r2SCAN gives NaH (R3m, rhombohedral) a static dielectric constant of 9.1. PBEsol predicts that Mg2CdTe3 (Cmc2_1, orthorhombic) has a static dielectric constant of 8.9. PBEsol gives Ga2AlP3 (Cmc2_1, orthorhombic) a static dielectric constant of 11.8. PBEsol gives CdHfO3 (Cmcm, orthorhombic) a static dielectric constant of 31.5. r2SCAN predicts that wolframite-type ScNbO4 has a static dielectric constant of 25.1. r²SCAN+D3(BJ)-ATM predicts that ZnGeO3 (Amm2, orthorhombic) (uniaxial strain ∥ [010]: +0.8%) has a static dielectric constant of 6.5. PBEsol predicts that CsMg4PAs2 (P4/mmm, tetragonal) ((100) in-plane biaxial strain of +2%, no out-of-plane cell relaxation) (remark: doubtful) has a static dielectric constant of 15.5. r2SCAN predicts that Cs2PoBrCl5 (I4mm) has a static dielectric constant of 6.8. r2SCAN gives Zn2Si2P3Sb (C2, monoclinic) (using the Cd2Si2P3Sb cell parameters) (remark: doubtful) a static dielectric constant of 14.4. PBEsol predicts that SrH2PbO2BrCl (Cm) (+1% uniaxial strain along [100]) has a static dielectric constant of 13.9. PBEsol gives K2Ag2TiSe4 (C222, orthorhombic) a static dielectric constant of 11.6. PBEsol predicts that Cd4S2SeTe (I-4, tetragonal) (remark: doubtful) has a static dielectric constant of 11.2. r2SCAN gives CaTl2I4 (C2/m) (at 2 GPa) a static dielectric constant of 12.7. r2SCAN gives wurtz-stannite Cu2CdSiS4 (pressure: 7.5 GPa) a static dielectric constant of 8.9. r2SCAN predicts that AgBC4N4 (P-43m) (+2.25% uniaxial strain along [111]) has a static dielectric constant of 3.1. PBEsol predicts that Cd2Zn2S3Se (R3m, rhombohedral) (remark: doubtful) has a static dielectric constant of 10.0. r2SCAN gives Ba4SiGe3O12 (P1, triclinic) a static dielectric constant of 11.5. PBEsol gives Zn4Si3GeN8 (P1, triclinic) a static dielectric constant of 9.9. r2SCAN gives InGaAl3P5 (Imm2, orthorhombic) (+1% (001) biaxial strain) a static dielectric constant of 10.6. PBEsol gives rutile GeO2 (P42/mnm) (+1.8% shear strain between [001] and [100]) a static dielectric constant of 14.1. In the lab, unstrained GeO2 (P42/mnm) shows a static permittivity of 14.5 (single crystal, in the basal plane, infrared reflectance). PBEsol gives MgGeF6 (Fm-3m, cubic) a static dielectric constant of 4.8. r2SCAN predicts that ZnS (P6_3mc, hexagonal) (+1% (0001) biaxial strain) has a static dielectric constant of 8.7. Measurements on ZnS (sphalerite, F-43m) find a static permittivity of 8.32 (single crystal, clamped (constant strain)). PBEsol predicts that AlAs (uniaxial strain ∥ [110]: -3%) has a static dielectric constant of 11.5. As measured, unstrained AlAs (zincblende, F-43m) has a static permittivity of 10.1 (300 K). PBEsol predicts that MgSc2Se4 (I-42m, tetragonal) has a static dielectric constant of 8.7. PBEsol gives CsLi2ScBr6 (R-3, rhombohedral) a static dielectric constant of 7.5. r2SCAN predicts that BaCaSnF8 (Cm) has a static dielectric constant of 7.5. PBEsol gives Sr2AlAsO6 (Fm-3m, cubic) (uniaxial strain ∥ [111]: -1%) a static dielectric constant of 17.3. PBEsol gives Li2PtO3 (C2/m, monoclinic) a static dielectric constant of 19.2. r2SCAN predicts that Cs2WO2S2 (C2/c, monoclinic) has a static dielectric constant of 5.8. r²SCAN+D4 predicts that ZnO2 (Pa-3) has a static dielectric constant of 9.7. PBEsol predicts that half-Heusler LiZnAs (F-43m) (at 6 GPa) (remark: doubtful) has a static dielectric constant of 15.2. As measured, LiZnAs (zincblende, F-43m) at ambient pressure has a static permittivity of 10. r2SCAN gives 10H-SiC (P3m1, trigonal) (pressure: 8 GPa) a static dielectric constant of 9.8. Experiment gives SiC (phase not stated) at ambient pressure a static permittivity of 10.1 (298 K).